MgZn2O3 [Cmc2_1] / rigid-ion Morse (force field) / volume 11.8 Å³/atom
Mg2ZnO3 [P6_3mc] / PBEsol / volume 11.9 Å³/atom
HgZnSTe [P3m1], at 1.5 GPa / Stillinger-Weber (force field) / volume 25.5 Å³/atom
PbTe [P6_3/mmc] / MACE-MPA-0 (machine-learned potential) / volume 44.5 Å³/atom [experiment: PbTe (Fm-3m): volume = 33.60 Å³/atom (diffraction)]
4H-SiC, P = 3 GPa / PET-OMat-S (machine-learned potential) / volume 10.3 Å³/atom [experiment: SiC (R3m) at ambient pressure: volume = 10.33 Å³/atom (diffraction)]
CuRhAl [Pmmm] / PBE / volume 16.4 Å³/atom
Li3Mn8O16 [P-4m2] / PBE+U / volume 10.9 Å³/atom
Co3NiSi8 [Pmmm], (001)-plane biaxial strain: +2% / GFN1-xTB (tight binding) / volume 14.1 Å³/atom